DFT results

Calculations on Cr₂Mn intermetallic [No. 63] (+0.8% biaxial strain in the (010) plane) with DFT (PBEsol) yield a density of states within about 0.2 eV of the Fermi level of 1.230 states/eV per atom, an energy relative to the unstrained cell of 2.010 meV/atom and a mean in-plane stress, positive in tension of 3.688 GPa. As measured, unstrained Mn2AlB2 (Cmmm) has an ordered moment of 0.71 μB (for Mn, at 1.6 K, by neutron diffraction). Calculations on manganese aluminum boride MAB phase (+2% biaxial strain in the (001) plane) with r2SCAN+rVV10 yield a density of states within about 0.2 eV of the Fermi level of 0.346 states/eV per atom, a spin polarisation near the Fermi level of 41.58 % and a largest spin moment on one atom of 0.584 μB. Calculations on NbSnS₂Se₂ [No. 164] (+2.4% biaxial strain in the (0001) plane, other dimensions held) with optB88-vdW yield a density of states within about 0.2 eV of the Fermi level of 0.434 states/eV per atom. With GAM, we obtain for Y3Ru2Zn [P4/mmm] a density of states within about 0.2 eV of the Fermi level of 0.752 states/eV per atom. Calculations on Nb2Ti2GeSi [P4mm] with HSE06 hybrid DFT yield a density of states within about 0.2 eV of the Fermi level of 0.449 states/eV per atom, a shear modulus (Hill average) of 75.06 GPa, a Young's modulus (Hill average) of 197.2 GPa, an elastic constant C11 of 246.0 GPa, an elastic constant C12 of 170.9 GPa and an elastic constant C13 of 99.18 GPa. With SCAN+rVV10, we obtain for C54 titanium disilicide (-1.2% uniaxial strain along [001]) a density of states within about 0.2 eV of the Fermi level of 0.337 states/eV per atom and a uniaxial stress, positive in tension of -4.805 GPa. With DFT-LDA, we obtain for Nb₂Pd₃ intermetallic [No. 71] a density of states within about 0.2 eV of the Fermi level of 0.726 states/eV per atom. With r2SCAN meta-GGA, we obtain for YPd₂In intermetallic [No. 194] (at 9 GPa) a density of states within about 0.2 eV of the Fermi level of 0.540 states/eV per atom. With HISS, we obtain for SrYAl₄ intermetallic [No. 119] a density of states within about 0.2 eV of the Fermi level of 0.513 states/eV per atom. With PBEsol+SOC, we obtain for palladium platinum hydride (PdPtH₆) [No. 148] a density of states within about 0.2 eV of the Fermi level of 0.130 states/eV per atom. Calculations on lanthanum iron aluminum carbide (La₂Fe₂Al₂C) [No. 12] with HSE06 hybrid DFT yield a density of states within about 0.2 eV of the Fermi level of 0.328 states/eV per atom, a shear modulus (Hill average) of 44.20 GPa, a Young's modulus (Hill average) of 110.6 GPa, a Poisson's ratio (Hill average) of 0.252, a longitudinal speed of sound in a polycrystal of 4.841 km/s and a transverse speed of sound in a polycrystal of 2.789 km/s. Calculations on CaNi2Ga [P63/mmc] with WC yield a density of states within about 0.2 eV of the Fermi level of 0.601 states/eV per atom. With HSE06 hybrid DFT, we obtain for La₄Ag₃Zn intermetallic [No. 123] (at 4 GPa) a density of states within about 0.2 eV of the Fermi level of 0.834 states/eV per atom. With HISS, we obtain for Ti₃RePd₂ intermetallic [No. 123] a density of states within about 0.2 eV of the Fermi level of 0.349 states/eV per atom. With DFT (PBEsol), we obtain for LuRhPtAu intermetallic [No. 47] (on the lattice of ScRhPtAu) a density of states within about 0.2 eV of the Fermi level of 0.741 states/eV per atom and a mean Fermi velocity of 3.495 10⁵ m/s. Calculations on HfTiN2 [Pmmn] with r2SCAN+SOC yield a density of states within about 0.2 eV of the Fermi level of 0.356 states/eV per atom. With revTPSS, we obtain for Mo₂PdTe₃Se₃ [No. 146] a density of states within about 0.2 eV of the Fermi level of 0.788 states/eV per atom, a spin polarisation near the Fermi level of -4.20 % and a largest spin moment on one atom of 1.147 μB. Calculations on LaNi2Ag3 [P6/mmm] with r2SCAN meta-GGA yield a density of states within about 0.2 eV of the Fermi level of 0.374 states/eV per atom, a Drude plasma energy (mean over directions) of 3.679 eV, a Drude plasma energy (in the basal plane) of 3.292 eV, a Drude plasma energy (along c) of 4.350 eV, a resistivity times mean free path, ρλ (mean over directions) of 20.66 10⁻¹⁶ Ω m² and a resistivity times mean free path, ρλ (in the basal plane) of 24.66 10⁻¹⁶ Ω m². Calculations on In₂B₃N₂Sb₃ [No. 44] with HSE06 hybrid DFT (remark: doubtful) yield a density of states within about 0.2 eV of the Fermi level of 0.214 states/eV per atom. Calculations on WP₂ (tungsten diphosphide) [No. 36] with r2SCAN meta-GGA yield a density of states within about 0.2 eV of the Fermi level of 0.166 states/eV per atom. Calculations on calcium palladium copper germanide (CaPdCuGe₂) [No. 119] with WC yield a density of states within about 0.2 eV of the Fermi level of 0.460 states/eV per atom. With DFT (PBEsol), we obtain for TaV5C3 [R3] (remark: doubtful: the average over energy may be far from the value at the Fermi level itself, and can even change the other way) a density of states within about 0.2 eV of the Fermi level of 0.431 states/eV per atom. With HISS+SOC, we obtain for Sc3Se2S2 [C2/m] a density of states within about 0.2 eV of the Fermi level of 0.216 states/eV per atom. With r2SCAN-L, we obtain for LaRh₂B₂P [No. 139] a density of states within about 0.2 eV of the Fermi level of 0.094 states/eV per atom. Calculations on Ba₂ZnCd intermetallic [No. 123] (on the lattice of Ba2ZnIn) with r2SCAN meta-GGA yield a density of states within about 0.2 eV of the Fermi level of 0.761 states/eV per atom, a mean Fermi velocity of 5.379 10⁵ m/s, a Drude plasma energy (mean over directions) of 4.550 eV, a Drude plasma energy (in the basal plane) of 4.519 eV, a Drude plasma energy (along c) of 4.612 eV and a resistivity times mean free path, ρλ (mean over directions) of 15.73 10⁻¹⁶ Ω m². Calculations on AuInPd₂ intermetallic [No. 123] with DFT (PBEsol) yield a density of states within about 0.2 eV of the Fermi level of 0.297 states/eV per atom, an elastic constant C11 of 162.0 GPa, an elastic constant C12 of 173.5 GPa, an elastic constant C13 of 145.5 GPa, an elastic constant C33 of 227.0 GPa and an elastic constant C44 of 65.79 GPa. With r2SCAN+rVV10, we obtain for ZrMnZn₄ intermetallic [No. 216] a density of states within about 0.2 eV of the Fermi level of 0.435 states/eV per atom, a spin polarisation near the Fermi level of -39.21 % and a largest spin moment on one atom of 3.357 μB. Calculations on BaY intermetallic [No. 65] with r2SCAN+D3(BJ) yield a density of states within about 0.2 eV of the Fermi level of 1.714 states/eV per atom, a mean Fermi velocity of 2.323 10⁵ m/s, a Drude plasma energy (mean over directions) of 2.947 eV and a resistivity times mean free path, ρλ (mean over directions) of 19.21 10⁻¹⁶ Ω m². With HSE06+D3(BJ), we obtain for niobium cadmium chloride (Nb₂CdCl₆) [No. 12] a density of states within about 0.2 eV of the Fermi level of 0.139 states/eV per atom. With TM, we obtain for Zr₂RuIn intermetallic [No. 123] a density of states within about 0.2 eV of the Fermi level of 0.793 states/eV per atom and a mean Fermi velocity of 2.791 10⁵ m/s. Calculations on Ba2NiCu [Amm2] with DFT-LDA yield a density of states within about 0.2 eV of the Fermi level of 0.843 states/eV per atom and a mean Fermi velocity of 3.363 10⁵ m/s. Calculations on Ba₂AuCu intermetallic [No. 160] with r2SCAN+SOC yield a density of states within about 0.2 eV of the Fermi level of 0.662 states/eV per atom and a mean Fermi velocity of 3.404 10⁵ m/s.